* Ga4 N1 P2 Sb1 (P3m1): MACE-MPA-0 (machine-learned potential) elastic modulus C44 25.34 GPa, Poisson's ratio (Voigt–Reuss–Hill average) 0.335, empirical Vickers hardness estimate 3.366 GPa, longitudinal wave speed cL in a polycrystal 4.303 km/s, isotropic aggregate VS 2.143 km/s, Debye temperature (elastic) 262.1 K
* Cu3 Ni4 Ti1 (I4/mmm): EAM (force field) elastic modulus C44 92.07 GPa, Poisson's ratio (Voigt–Reuss–Hill average) 0.306, longitudinal wave speed cL in a polycrystal 5.074 km/s, isotropic aggregate VS 2.683 km/s, Debye temperature (elastic) 391.5 K
* As1 Ba1 O6 Sb1 (P312): MACE-MPA-0 (machine-learned potential) elastic modulus C44 36.21 GPa, Poisson's ratio (Voigt–Reuss–Hill average) 0.282, longitudinal wave speed cL in a polycrystal 5.457 km/s, isotropic aggregate VS 3.007 km/s, Debye temperature (elastic) 402.5 K
* Au1 In2 Pd1 (P3̄m1): MACE-MPA-0 (machine-learned potential) elastic modulus C44 30.31 GPa, Poisson's ratio (Voigt–Reuss–Hill average) 0.412
* Ag1 Al1 Mg6 (I4/mmm): MACE-MPA-0 (machine-learned potential) elastic modulus C44 25.44 GPa, Poisson's ratio (Voigt–Reuss–Hill average) 0.317, longitudinal wave speed cL in a polycrystal 4.867 km/s, isotropic aggregate VS 2.520 km/s, Debye temperature (elastic) 304.6 K
* Ca1 Mg1 O8 Te2 (P3̄m1): r2SCAN elastic modulus C44 9.60 GPa, Poisson's ratio (Voigt–Reuss–Hill average) 0.382, longitudinal wave speed cL in a polycrystal 4.947 km/s, isotropic aggregate VS 2.160 km/s, Debye temperature (elastic) 292.6 K
* HfNi2Cu (I4/mmm): PET-OMat-S (machine-learned potential) elastic modulus C44 91.36 GPa, Poisson's ratio (Voigt–Reuss–Hill average) 0.326, longitudinal wave speed cL in a polycrystal 4.721 km/s, isotropic aggregate VS 2.399 km/s, Debye temperature (elastic) 337.9 K
* Cu1 Ga1 N1 Sr1 (P4/nmm): PBEsol elastic modulus C44 32.46 GPa, Poisson's ratio (Voigt–Reuss–Hill average) 0.324, longitudinal wave speed cL in a polycrystal 4.716 km/s, isotropic aggregate VS 2.407 km/s, Debye temperature (elastic) 313.8 K
* F6 Ga1 Ni1 Tl1 (P312): PET-OMat-S (machine-learned potential) elastic modulus C44 12.17 GPa, Poisson's ratio (Voigt–Reuss–Hill average) 0.328, longitudinal wave speed cL in a polycrystal 3.482 km/s, isotropic aggregate VS 1.760 km/s, Debye temperature (elastic) 229.8 K
* MgHfNi (P-62m): SevenNet-0 (machine-learned potential) elastic modulus C44 32.73 GPa, frequency of the highest optical mode at Γ in the computed cell 279.7 cm⁻¹, Poisson's ratio (Voigt–Reuss–Hill average) 0.454, longitudinal wave speed cL in a polycrystal 3.818 km/s, isotropic aggregate VS 1.106 km/s, Debye temperature (elastic) 146.1 K
* Au1 Ba2 Br1 O2 (R3̄m): SevenNet-l3i5 (machine-learned potential) elastic modulus C44 7.39 GPa, Poisson's ratio (Voigt–Reuss–Hill average) 0.368, longitudinal wave speed cL in a polycrystal 3.049 km/s, isotropic aggregate VS 1.392 km/s, Debye temperature (elastic) 153.9 K
* Sr2NiGe (R3m): MACE-MPA-0 (machine-learned potential) elastic modulus C44 6.35 GPa, Poisson's ratio (Voigt–Reuss–Hill average) 0.309
* CsMnBr3 (P63/mmc): r2SCAN (remark: not the ground state) elastic modulus C44 2.37 GPa, largest single-site spin moment (m_max) 4.599 Bohr magnetons, Poisson's ratio (Voigt–Reuss–Hill average) 0.320 [measured: C44 = 2.9 GPa (single crystal, 298 K, ultrasonic phase comparison), ordered moment = 3.3 μB (for Mn, neutron diffraction)]
* Ge1 Ru3 (P6₃/mmc): PBEsol elastic modulus C44 10.25 GPa, Poisson's ratio (Voigt–Reuss–Hill average) 0.460
* Pt3Ni2Au (P4/mmm): MACE-MPA-0 (machine-learned potential) elastic modulus C44 66.93 GPa, Poisson's ratio (Voigt–Reuss–Hill average) 0.368, longitudinal wave speed cL in a polycrystal 4.099 km/s, isotropic aggregate VS 1.875 km/s, Debye temperature (elastic) 257.6 K
* BaSr2FeSn2O9 (P-3m1): MACE-MPA-0 (machine-learned potential) elastic modulus C44 65.15 GPa, frequency of the highest optical mode at Γ in the computed cell 698.3 cm⁻¹, Poisson's ratio (Voigt–Reuss–Hill average) 0.277, longitudinal wave speed cL in a polycrystal 5.891 km/s, isotropic aggregate VS 3.273 km/s, Debye temperature (elastic) 453.7 K
* Al3 Cu1 Ru1 (I4mm): MACE-MPA-0 (machine-learned potential) elastic modulus C44 89.26 GPa, Poisson's ratio (Voigt–Reuss–Hill average) 0.292, longitudinal wave speed cL in a polycrystal 6.507 km/s, isotropic aggregate VS 3.527 km/s, Debye temperature (elastic) 491.0 K
* Nb3Ge2 (P4/mbm): PET-OMat-S (machine-learned potential) elastic modulus C44 97.21 GPa, Poisson's ratio (Voigt–Reuss–Hill average) 0.339, longitudinal wave speed cL in a polycrystal 5.578 km/s, isotropic aggregate VS 2.751 km/s, Debye temperature (elastic) 357.5 K
* Ga5 Ir1 Zr3 (P6̄2m): PET-OMat-S (machine-learned potential) elastic modulus C44 88.92 GPa, Poisson's ratio (Voigt–Reuss–Hill average) 0.274, longitudinal wave speed cL in a polycrystal 4.885 km/s, isotropic aggregate VS 2.725 km/s, Debye temperature (elastic) 346.4 K
* Ba2 F6 Ni1 (P3̄m1): HSE06 elastic modulus C44 31.83 GPa, largest single-site spin moment (m_max) 1.790 Bohr magnetons, Poisson's ratio (Voigt–Reuss–Hill average) 0.306, longitudinal wave speed cL in a polycrystal 4.542 km/s, isotropic aggregate VS 2.400 km/s, Debye temperature (elastic) 327.4 K [measured: Ba2 F6 Ni1 (tetragonal, I4/mmm): ordered moment = 1.9 μB (for Ni, 4.2 K)]
* Co1 Mn2 Zn1 (P4mm): MACE-MPA-0 (machine-learned potential) elastic modulus C44 112.3 GPa, Poisson's ratio (Voigt–Reuss–Hill average) 0.258
* Ru5Ni2Al7 (P4/mmm): PET-OMat-S (machine-learned potential) elastic modulus C44 111.0 GPa, Poisson's ratio (Voigt–Reuss–Hill average) 0.273
* FrK2Ag3Bi2 (R-3m): PBEsol elastic modulus C44 14.98 GPa, frequency of the highest optical mode at Γ in the computed cell 177.8 cm⁻¹, Poisson's ratio (Voigt–Reuss–Hill average) 0.259, longitudinal wave speed cL in a polycrystal 2.300 km/s, isotropic aggregate VS 1.312 km/s, Debye temperature (elastic) 135.4 K
* Al1 Po2 Tl1 (I4/mcm): PBEsol elastic modulus C44 19.67 GPa, Poisson's ratio (Voigt–Reuss–Hill average) 0.268, longitudinal wave speed cL in a polycrystal 2.386 km/s, isotropic aggregate VS 1.344 km/s, Debye temperature (elastic) 140.8 K
* Ir1 N2 Sr2 (I4/mmm): PET-MAD-S 1.6 (machine-learned potential) elastic modulus C44 23.15 GPa, Poisson's ratio (Voigt–Reuss–Hill average) 0.292, longitudinal wave speed cL in a polycrystal 4.179 km/s, isotropic aggregate VS 2.264 km/s, Debye temperature (elastic) 280.6 K
* Al4 Pt1 Rh3 (P4/mmm): PET-MAD-S 1.6 (machine-learned potential) (remark: doubtful: it relaxed to a cell whose proportions differ from the given one's by over 8%) elastic modulus C44 109.4 GPa, Poisson's ratio (Voigt–Reuss–Hill average) 0.310, longitudinal wave speed cL in a polycrystal 5.396 km/s, isotropic aggregate VS 2.831 km/s, Debye temperature (elastic) 395.4 K
* Br5 Cs2 Ni1 (I4mm): PET-OMat-S (machine-learned potential) elastic modulus C44 5.11 GPa, Poisson's ratio (Voigt–Reuss–Hill average) 0.291, longitudinal wave speed cL in a polycrystal 1.904 km/s, isotropic aggregate VS 1.033 km/s, Debye temperature (elastic) 100.7 K
* CaLa4N4 (I4/m): PET-OMat-S (machine-learned potential) elastic modulus C44 50.45 GPa, Poisson's ratio (Voigt–Reuss–Hill average) 0.262, longitudinal wave speed cL in a polycrystal 4.687 km/s, isotropic aggregate VS 2.664 km/s, Debye temperature (elastic) 322.3 K
* Al5 Co1 Ru4 (P4/mmm): MACE-MPA-0 (machine-learned potential) elastic modulus C44 117.0 GPa, Poisson's ratio (Voigt–Reuss–Hill average) 0.241, longitudinal wave speed cL in a polycrystal 6.801 km/s, isotropic aggregate VS 3.972 km/s, Debye temperature (elastic) 554.3 K
* Cu2 Mn1 Rh5 (I4/mmm): r2SCAN (remark: doubtful) elastic modulus C44 135.6 GPa, Poisson's ratio (Voigt–Reuss–Hill average) 0.308, longitudinal wave speed cL in a polycrystal 5.562 km/s, isotropic aggregate VS 2.930 km/s, Debye temperature (elastic) 412.5 K
* Al4 Cu1 (R3̄m): PET-OMAD-S (machine-learned potential) elastic modulus C44 26.78 GPa, Poisson's ratio (Voigt–Reuss–Hill average) 0.336, longitudinal wave speed cL in a polycrystal 5.616 km/s, isotropic aggregate VS 2.794 km/s, Debye temperature (elastic) 378.4 K
* ordered In₀.₅Al₀.₅Se (R3m): PET-OMat-S (machine-learned potential) elastic modulus C44 19.08 GPa, Poisson's ratio (Voigt–Reuss–Hill average) 0.281, longitudinal wave speed cL in a polycrystal 3.839 km/s, isotropic aggregate VS 2.120 km/s, Debye temperature (elastic) 244.2 K